First-principles data

formula, space group, case, theory, remark, result, observed
orthorhombic Tl₆Co₅Mn, "Cmmm, No. 65", under biaxial strain of +2% in the (001) plane, MACE-MPA-0 (machine-learned potential), -, E_strained − E_unstrained 2.999 meV per atom; half-trace of the in-plane stress tensor (compression negative) 1.416 GPa, -
tetragonal CuCa₄O₅, "I4/m, No. 87", -, r2SCAN, -, mass density 3.885 g/cm³; mean NN distance 2.237 angstrom; average distance from the Cu site to its 6 nearest neighbors 2.268 angstrom, -
trigonal Zn₄CdMgO₆, "P3, No. 143", under biaxial strain of +3% in the (0001) plane, HSE06, -, theoretical minimum direct band gap 2.552 eV; E_strained − E_unstrained 13.21 meV per atom; half-trace of the in-plane stress tensor (compression negative) 5.488 GPa, -
monoclinic BiSbP₂Te₆, "Cm, No. 8", -, r²SCAN+D3(BJ), -, theoretical minimum direct band gap 0.316 eV, -
MgCd2Zn3Te6, Pmm2, -, PBEsol, doubtful, static εr 11.0, -
monoclinic niobium diarsenide, "C2/m, No. 12", starting from the C2 structure, PBEsol, -, ΘD (elastic) 451.8 K, -
zinc aluminate spinel, "Fd3̄m, No. 227", -, PBEsol, -, volume per atom 9.5 A^3/atom, volume = 9.46 Å³/atom (diffraction)
tetragonal platinum monosulfide, "P4₂/m, No. 84", -, GFN1-xTB (tight binding), -, theoretical Eg 0.37 eV, PtS (P42/mmc): optical gap = 0.8 eV (298 K)
monoclinic CaSrS₄, "C2/m, No. 12", -, TASK, -, theoretical minimum direct band gap 1.099 eV, -
rhombohedral MoNiH₆, "R3̄m, No. 166", -, HSE06, -, electronic density of states near the Fermi level (within about 0.2 eV) 0.244 states/eV per atom; Voigt–Reuss–Hill shear modulus 38.65 GPa; aggregate Young's modulus Y (VRH) 107.5 GPa; Poisson's ratio (Hill) 0.391; longitudinal wave velocity of the polycrystalline aggregate 6.012 km s⁻¹; polycrystalline transverse sound velocity 2.547 km s⁻¹, -
cubic lanthanum gallate, -, -, LDA, -, volume per atom 11.5 A^3/atom, LaGaO3 (Pnma): volume = 11.74 Å³/atom (diffraction)
tetragonal ZnHgPbTe₃, "I4mm, No. 107", P = 1 GPa, AM05, -, electronic density of states near the Fermi level (within about 0.2 eV) 0.488 states/eV per atom, -